First-principles data

GGA-PBEsol run on Rh₃Si₂ in #164 finished: lattice parameter a = 3.967 Å, lattice constant c = 5.071 Å, ρ = 8.768 g/cc, average nearest-neighbor distance = 2.404 Å, minimum atomic pair distance r_min = 2.379 Å
GGA-PBEsol run on metallic silver (Ag) finished: lattice parameter a = 4.052 Å [observed: a = 4.09 Å (fcc, 300 K, derived from recommended density)]
GGA-PBEsol run on Ru2CoNiAl4 in R-3m finished: lattice parameter a = 4.119 Å, lattice constant c = 20.16 Å
GGA-PBEsol run on PbGeSTe in #160, Bi replacing Pb, 1/7 substitution finished: lattice parameter a = 4.155 Å, lattice constant c = 20.77 Å, mean dopant–neighbour distance over the 3 closest atoms = 2.794 Å, relative variation of the volume per atom = -0.365 %
r2SCAN meta-GGA run on Zr2CS MAX phase in P63/mmc, N substituting for C, 25% N finished: lattice parameter a = 3.424 Å, lattice constant c = 12.13 Å, mean dopant–neighbour distance over the 6 closest atoms = 2.293 Å, relative variation of the volume per atom = -0.856 %
GGA-PBEsol run on HfZrN2 in P4/nmm finished: lattice parameter a = 3.200 Å, lattice constant c = 9.037 Å
GGA-PBE run on Sn₂Si₅Ge in #156, Al replacing Ge, 1/4 substitution finished: lattice parameter a = 4.086 Å, lattice constant c = 13.56 Å, mean dopant–neighbour distance over the 4 closest atoms = 2.465 Å, relative variation of the volume per atom = 0.148 %
GGA-PBEsol run on monoclinic caustic soda in #11 finished: lattice parameter a = 3.407 Å, cell length b = 3.371 Å, lattice constant c = 5.655 Å, ρ = 2.139 g/cc, average nearest-neighbor distance = 1.419 Å, ∠(a, c) of the conventional cell = 107.0 ° [observed: NaOH (Cmcm): density 2.03 g/cm³]
r2SCAN meta-GGA run on magnesium germanium diphosphide (MgGeP₂) in #33, Ga replacing Ge, 1/8 substitution finished: lattice parameter a = 6.715 Å, cell length b = 8.117 Å, lattice constant c = 6.504 Å, mean dopant–neighbour distance over the 4 closest atoms = 2.355 Å, relative variation of the volume per atom = 0.076 %
GGA-PBEsol run on Zr₂GeSiO₈ in #82 finished: lattice parameter a = 4.805 Å, lattice constant c = 10.50 Å, ρ = 5.631 g/cc, average nearest-neighbor distance = 1.790 Å, average nearest-neighbor distance around Zr (CN = 8) = 2.200 Å
GGA-PBEsol run on magnesium metavanadate (MgV₂O₆) in #12 finished: lattice parameter a = 9.877 Å, cell length b = 3.463 Å, lattice constant c = 6.998 Å, ρ = 3.114 g/cc, average nearest-neighbor distance = 1.736 Å, ∠(a, c) of the conventional cell = 98.14 ° [observed: a = 9.279, b = 3.502, c = 6.731 Å (powder, X-ray diffraction, on the paper's own axes)]
r2SCAN meta-GGA run on Tl3AsSe3 in R3m, Zn substituting for Tl, 1 in 12 finished: lattice parameter a = 10.01 Å, lattice constant c = 7.318 Å, mean dopant–neighbour distance over the 3 closest atoms = 2.447 Å, relative variation of the volume per atom = -0.647 %
GGA-PBEsol run on PdNiSi₂ in #31 finished: lattice parameter a = 3.397 Å, cell length b = 5.362 Å, lattice constant c = 5.822 Å, ρ = 6.930 g/cc, average nearest-neighbor distance = 2.334 Å, minimum atomic pair distance r_min = 2.332 Å
GGA-PBE run on TaNbP₂ in #44, Hf replacing Nb, 11.1% Hf doping, -2% biaxial strain in the (001) plane ({001} in the parent tetragonal cell) finished: lattice parameter a = 3.265 Å, cell length b = 3.280 Å, lattice constant c = 11.74 Å, mean dopant–neighbour distance over the 6 closest atoms = 2.560 Å, relative variation of the volume per atom = 0.540 %
GGA-PBEsol run on Ag2Mg2CO in R3m, N substituting for C, under -0.8% of biaxial strain in the (0001) plane (on the ordered crystal's own axes), 1 in 4 finished: lattice parameter a = 3.186 Å, lattice constant c = 30.78 Å, mean dopant–neighbour distance over the 6 closest atoms = 2.469 Å, relative variation of the volume per atom = 2.288 %
GGA-PBEsol run on PtPdSi in #119, Au replacing Pd, 1/8 substitution finished: lattice parameter a = 4.061 Å, lattice constant c = 5.572 Å, mean dopant–neighbour distance over the 4 closest atoms = 2.511 Å, relative variation of the volume per atom = 1.024 %
GGA-PBE run on Ca₄P₂O in #139, Cl replacing O, 1/5 substitution finished: lattice parameter a = 4.609 Å, lattice constant c = 15.10 Å, mean dopant–neighbour distance over the 4 closest atoms = 2.537 Å, relative variation of the volume per atom = 4.753 %
GGA-PBEsol run on ruthenium monoaluminide (RuAl) in #166, (111) biaxial strain, ε∥ = -1.5% finished: lattice parameter a = 4.145 Å, lattice constant c = 5.206 Å
r2SCAN meta-GGA run on IrRhAl₂ in #123 finished: lattice parameter a = 2.984 Å, lattice constant c = 5.977 Å, ρ = 10.89 g/cc, average nearest-neighbor distance = 2.581 Å, minimum atomic pair distance r_min = 2.576 Å
r2SCAN meta-GGA run on AgAl₅ in #12, Sn replacing Al (next to 2 Ag and 10 Al), 1/30 substitution finished: lattice parameter a = 14.82 Å, cell length b = 2.907 Å, lattice constant c = 4.830 Å, mean dopant–neighbour distance over the 12 closest atoms = 2.937 Å, relative variation of the volume per atom = 1.778 %
GGA-PBEsol run on Pt₂Ni₂GeSi in #156 finished: lattice parameter a = 3.906 Å, lattice constant c = 6.225 Å, ρ = 12.28 g/cc, average nearest-neighbor distance = 2.364 Å, minimum atomic pair distance r_min = 2.295 Å
GGA-PBE run on Al₃P₂As in #156, Sb replacing P (site 4 of 4), 1/16 substitution finished: lattice parameter a = 3.959 Å, lattice constant c = 19.51 Å, mean dopant–neighbour distance over the 4 closest atoms = 2.592 Å, relative variation of the volume per atom = 1.565 %
GGA-PBE run on Ta₂AsP in #44 finished: lattice parameter a = 3.380 Å, cell length b = 3.420 Å, lattice constant c = 11.60 Å, ρ = 11.59 g/cc, average nearest-neighbor distance = 2.560 Å, minimum atomic pair distance r_min = 2.530 Å
GGA-PBEsol run on VNbAs₂Br₂, 2D sheet finished: lattice parameter a = 3.378 Å, cell length b = 5.835 Å, average nearest-neighbor distance = 2.513 Å, height difference Δz between the highest and lowest atoms = 3.368 Å, average nearest-neighbor distance around Nb (CN = 6) = 2.607 Å